Computed values

Calculations on Tl₂Te (P3̄m1) (+4.5% biaxial strain in the (0001) plane, other dimensions held) with r²SCAN yield a calculated min. direct gap of 1.164 eV.
Calculations on Cd₂PbTe₃ (P3m1) with HSE yield a calculated min. direct gap of 1.637 eV.
With PBE0, we obtain for La₂Cs₂TeSe₃ (P3m1) (+1% biaxial strain in the (11-20) plane) a calculated min. direct gap of 3.497 eV.
With DFT-LDA, we obtain for Li₂CN₂ (I4/mmm) (+1% biaxial strain in the (001) plane) a calculated min. direct gap of 3.398 eV.
Calculations on PtSi2O4 (P21/c) (-3% uniaxial strain along [100]) with HSE yield a calculated min. direct gap of 2.297 eV.
With HSE, we obtain for ordered Mg₀.₂₅Hg₀.₇₅S (R3m) (+4.5% biaxial strain in the (11-20) plane) a calculated min. direct gap of 0.650 eV.
Calculations on Ca6MoWO12 (R-3) (+3% uniaxial strain along [11-20], other dimensions held) with HSE yield a calculated min. direct gap of 4.093 eV.
With HSE, we obtain for BiScO₃ (P1̄) a calculated min. direct gap of 3.823 eV.
Calculations on Ga₂Se₂Te (I4₁md) (+0.75% biaxial strain in the (001) plane) with PBEsol+D3 (remark: doubtful: the result may owe much to the strain of another method's geometry) yield a calculated min. direct gap of 1.651 eV.
Calculations on PbCO₃ (Pmmn) (on the lattice of BaCO3) with DFT-LDA yield a calculated min. direct gap of 3.125 eV. Experiment gives unstrained PbCO3 (Pnma) a band gap of 4.4 eV.
Calculations on AlInScN₃ (P3m1) (+2.4% uniaxial strain along [0001]) with DFT-LDA yield a calculated min. direct gap of 1.006 eV.
With r²SCAN, we obtain for WZ InAs (-0.8% biaxial strain in the (10-10) plane) a calculated min. direct gap of 0.166 eV. Experiment gives InAs (wurtzite, P63mc) a band gap of 0.48 eV (nanostructure, 10 K, polarized photocurrent spectroscopy).
With CAM-B3LYP, we obtain for RaAg2SiS4 (I222) (+3.6% shear strain between [010] and [001]) a calculated min. direct gap of 5.501 eV.
Calculations on C8H7NO2 (P21) with HSE06+D3(BJ) yield a calculated min. direct gap of 3.448 eV.
With HSE, we obtain for Sn₂CdMg₂S₅ (R3m) a calculated min. direct gap of 1.193 eV.
Calculations on HfTiS4 (I-4) with WC yield a calculated min. direct gap of 2.001 eV.
Calculations on CsIO₃ (R3m) (-2.4% biaxial strain in the (0001) plane) with HSE06@PBE yield a calculated min. direct gap of 3.921 eV. As measured, unstrained CsIO3 (R3m) has a band gap of 4.2 eV (powder).
With evGW0@r2SCAN, we obtain for epsilon-InSe a calculated min. direct gap of 1.464 eV. When it is measured, the band gap is 1.31 eV (4 K, near-band-edge photoluminescence peak).
With WC, we obtain for BeTe (F4̄3m) (-1.2% uniaxial strain along [110]) a calculated min. direct gap of 3.495 eV. When unstrained BeTe (F-43m) is measured, the smallest direct gap is 4.1 eV (298 K).
With r²SCAN, we obtain for Ta₂Y₃N₅O₂ (I4/mmm) (at 10 GPa) a calculated min. direct gap of 0.759 eV.
Calculations on C₄₂H₂₄N₁₆Te₂ (P1̄) with DFT-LDA (remark: doubtful: the gap is so narrow that the bands may be crossed or inverted) yield a calculated min. direct gap of 0.123 eV.
With HSE, we obtain for TiCdSO₆ (P3̄1c) a calculated min. direct gap of 4.141 eV.
Calculations on KSiO₂H (Cmcm) with HSE (remark: doubtful: it relaxed to a cell whose proportions differ from the given one's by over 8%) yield a calculated min. direct gap of 6.165 eV.
Calculations on alpha-KrF₂ (I4/mmm) (at 1.5 GPa) with DFT-LDA yield a calculated min. direct gap of 3.269 eV.
With rSCAN, we obtain for TlAlPo2 (I4/mcm) a calculated min. direct gap of 0.593 eV.
With HSE12s, we obtain for Bi2SeO6 (Ccce) a calculated min. direct gap of 3.610 eV and a 50th-percentile optical transition energy of 7.935 eV.
With HSEsol, we obtain for ZnCd₂MgSe₄ (P4̄2m) a calculated min. direct gap of 2.076 eV and a hole eff. mass (directional harmonic avg.) of 0.333 mₑ.
Calculations on tetragonal SiS2 (I-42d) (at 6 GPa) with DD-PBE0 yield a calculated min. direct gap of 3.658 eV.
Calculations on ordered CdSe₀.₂₅Te₀.₇₅ (P3m1) with HSE yield a calculated min. direct gap of 1.199 eV.
Calculations on GeSn2Zn3O6 (P4mm) (at 1 GPa) with DD-r2SCANH yield a calculated min. direct gap of 3.078 eV.
Calculations on ScF₃ (P6₃/mmc) (on the lattice of YF3) with SCAN yield a calculated min. direct gap of 4.731 eV.
Calculations on Si₂H₂Cl₄ (P2₁/c) (at 6 GPa) with HSE yield a calculated min. direct gap of 5.540 eV.